{"compound": "CdSn2S3", "space_group": "Imm2", "system": "neutral Cd self-interstitial, 30 atoms per supercell", "method": "HSE06", "calculated widest gap near the Fermi level [eV]": 0.632, "calculated gap between filled and empty levels [eV]": 0.632}
{"compound": "Rb2ZrCl4Br2", "space_group": "I4/m", "system": "Hf dopant on a Zr site, 1 in every 4 substituted", "method": "r²SCAN", "calculated widest gap near the Fermi level [eV]": 3.655, "calculated gap between filled and empty levels [eV]": 3.655, "measured": "undoped Rb2ZrCl4Br2 (alloy, Fm-3m): optical gap = 3.78 eV (optical band gap)"}